Computed values

With hybrid DFT (HSE06), we obtain for LiAg2TaSe4 (I-4) (-4.5% uniaxial strain along [100], other dimensions held) (remark: doubtful) an effective mass of electrons of 0.72 m₀. With PET-MAD-S 1.6 (machine-learned potential), we obtain for Au2InPd7Sn2 (Cm) (external pressure of 10 GPa) a V/N of 15.7 Å^3/atom. With DFT (r2SCAN), we obtain for BiGaCl6 (R-3) an effective mass of electrons of 0.87 m₀. Calculations on Ba2PdIn7 (P-4m2) with PET-OMAD-S (machine-learned potential) (remark: without LO-TO splitting) yield a highest-frequency Γ mode without LO–TO splitting of 172 cm⁻¹. Calculations on HfFeBC (P4/nmm) with DFT (PBEsol) (remark: not the ground state) yield a frequency of the lowest Γ-point optical mode (negative values denote imaginary frequencies) of 114.5 cm⁻¹. Calculations on La4Pb2O (I4/mmm) with LAK (remark: doubtful: it includes the strain energy of another functional's geometry) yield an enthalpy of formation of -1.38 eV atom⁻¹. Calculations on As2SSe2 (R-3m) with rev-vdW-DF2 (remark: without LO-TO splitting) yield a highest-frequency Γ mode without LO–TO splitting of 257 cm⁻¹. Calculations on MoW3S7Te (P3m1) with rVV10 yield an enthalpy of formation of -0.77 eV atom⁻¹. Calculations on AlSnSb (P-3m1) with DFT (PBEsol) yield an enthalpy of formation of 0.03 eV atom⁻¹. Calculations on Ru3Co3Ni (I4mm) with MACE-MPA-0 (machine-learned potential) yield an enthalpy of formation of 0.17 eV atom⁻¹. Calculations on Ce2SeH4 (R-3m) with MACE-MPA-0 (machine-learned potential) yield an enthalpy of formation of -0.94 eV atom⁻¹. Calculations on Hf2VS2Se4 (Cm) with vdW-DF2 yield a net magnetic moment μ of 0.12 μB per atom. Calculations on HfZr2Pd4As4 (Pm) with DFT (PBEsol) yield a reflectance R at λ = 589 nm of 51.76 %, a n at 589 nm of 3.705, a k at 589 nm of 2.930, a n at 193 nm of 1.910 and a k at 193 nm of 1.997. With DFT (LDA), we obtain for Ti5WMn4 (P4/mmm) (at 4 GPa) a DOS near EF (about ±0.2 eV) of 1.124 states/eV per atom. With HSE06+D3(BJ), we obtain for La2S2Se (R-3m) a computed Eg^dir of 3.662 eV. With MACE-MPA-0+D3(BJ) (machine-learned potential), we obtain for Sb (Imma) a V/N of 29.8 Å^3/atom. Experimentally, Sb (R-3m) has a volume of 29.96 Å³/atom (4 K, diffraction). With MACE-MPA-0 (machine-learned potential), we obtain for Cs5CuAs2 (R-3m) a bulk elastic modulus of 14 GPa. Calculations on TlScF6 (R-3) with WC yield an effective mass of electrons of 0.87 m₀. With r2SCAN+rVV10, we obtain for CaRh2 (Fd-3m) a DOS near EF (about ±0.2 eV) of 1.014 states/eV per atom. With r2SCAN+D3(BJ), we obtain for Hf4ZrS8Te2 (C2/m) (at 1 GPa) a V/N of 23.7 Å^3/atom. Calculations on ZnAs2F12 (P-1) (external pressure of 4.5 GPa) with HSE06+D3(BJ) yield a computed Eg^dir of 7.138 eV. Calculations on Sr3PbO4 (Pm-3m) with MACE-MPA-0 (machine-learned potential) yield a V/N of 17.8 Å^3/atom. With hybrid DFT (HSE06), we obtain for CrRuP (Pnma) (at 5 GPa) a net magnetic moment μ of 0.00 μB per atom. With HSE06+D3(BJ), we obtain for Cr2S3Se (P3m1) (-0.5% equibiaxial strain in (0001)) a computed Eg^dir of 0.887 eV.